## SeS2 (C2)
LDA results
remark: doubtful: it includes the strain energy of another functional's geometry
ΔE_mix vs. P3121 Se and P3121 S: 20.73 meV atom⁻¹

## Mg₄GeSiO₈ (#156), neutral Va_{Mg} center (site 2 of 2), cell size N_atoms = 28
GGA-PBE results
net spin magnetic moment per cell: 2 Bohr magnetons
largest on-site spin moment: 0.296 Bohr magnetons

## AlInCdO₄(112̄0) surface (#160), t_film = 8.4 Å
GGA-PBE results
mean distance to the closest neighbouring atom: 1.987 angstrom
vertical distance between the film's topmost and bottommost nuclei: 7.388 angstrom
minimum interatomic distance: 1.790 angstrom

## Si₃Ge (#156)
rev-vdW-DF2 results
E_form: 0.04 eV per atom

## Te₁₁Se (#5)
PBE+D3(BJ) results
bulk modulus: 34 GPa

## β-tritin tetranitride(0001) surface, t_film = 3.5 Å
PBE+D3(BJ) results
computed direct gap Eg,dir: 1.339 eV
observed: bulk Sn3N4 (Fd-3m): band gap 1.6 eV (powder, soft X-ray absorption and emission spectroscopy)

## InHf(010) surface (#62), t_film = 4.1 Å
GGA-PBEsol results
remark: doubtful
work function φ: 4.05 eV

## MgO (Fm-3m), Cu substituting for Mg, 1 in 16
WC results
computed widest gap in the density of states around EF: 3.001 eV
computed HOMO-LUMO gap: 0.000 eV
observed: undoped MgO (Fm-3m): band gap 7.8 eV

## ZrTi₂HfS₈ (#10)
PBE+D3(BJ) results
lattice parameter along the a axis: 6.055 angstrom
lattice constant b: 3.499 angstrom
c-axis length: 11.27 angstrom
β (conventional cell): 90.18 deg

## Si₃CGe₂ (#119), P_{C} center, 1-in-5 replacement
GGA-PBEsol results
lattice parameter along the a axis: 3.685 angstrom
c-axis length: 15.50 angstrom
average nearest-neighbor distance at the 4-coordinate dopant site: 2.423 angstrom
relative variation of the volume per atom: 3.457 %

## BiSbTe3, sheet
GGA-PBEsol results
in-plane ⟨Y2D⟩: 55.01 N/m

## Ga₄InSb₅ (#160)
PET-OMAD-S+D3(BJ) (machine-learned potential) results
E_form: -0.04 eV per atom

## W₂VTa₃N₆ (#25), O_{N} center (next to 4 Ta and 2 W), doped with 8.33% oxygen
r²SCAN results
lattice parameter along the a axis: 2.899 angstrom
lattice constant b: 8.556 angstrom
c-axis length: 4.997 angstrom
average nearest-neighbor distance at the 6-coordinate dopant site: 2.248 angstrom
relative variation of the volume per atom: 0.410 %

## BN, Al substituting for B in a sheet, 1 in 16
HSE results
remark: doubtful
ionization potential: 6.65 eV

## VBiSe₄ (#10), ultrathin sheet, 2L
PBE+D3(BJ) results
work function φ: 5.42 eV

## W₂Se₃S (#8), ultrathin sheet, 1 ML
PBE+D3(BJ) results
remark: doubtful
ionization potential: 5.36 eV

## RhPtO4 (Cmmm)
GGA-PBEsol results
density of electronic states g(E) within roughly 0.2 eV on either side of the Fermi level: 0.649 states/eV per atom

## TiNbO4 (I-4m2)
GGA-PBE results
magnetization M: 0.11 Bohr magnetons per atom

## PdSeS(010) surface (#29), t_film = 11.4 Å
GGA-PBEsol results
E_vac − E_CBM: 5.12 eV

## Cd₂SSe(100) surface (#31), t_film = 8.4 Å
r²SCAN results
mean distance to the closest neighbouring atom: 2.525 angstrom
vertical distance between the film's topmost and bottommost nuclei: 6.946 angstrom
minimum interatomic distance: 2.477 angstrom

## Al₄Cu₃ (#12), neutral Va_{Al} center (next to 7 Al and 5 Cu), cell size N_atoms = 35
GGA-PBE results
density of electronic states g(E) within roughly 0.4 eV on either side of the Fermi level: 0.351 states/eV per atom

## Zn₃HgS₄(112̄0) surface (#156), t_film = 5.8 Å
GGA-PBEsol results
computed direct gap Eg,dir: 2.142 eV

## Nb₂BiTaLi₄O₁₂ (#146)
r²SCAN results
remark: doubtful: it includes the strain energy of another functional's geometry
E_form: -2.51 eV per atom

## AgIn₅Li₂ (#139)
GGA-PBEsol results
E_form: -0.17 eV per atom